moschelite (HgI) (I4/mmm): theory against experiment

### Lattice constant c
| source | value | notes |
|---|---|---|
| r2SCAN+D3(BJ) | 11.77 Å | calculated |
| experiment | 11.649 Å | 150 K, diffraction |
| experiment | 11.6 Å | moschelite |
| experiment | 11.64 Å | D3_1 type |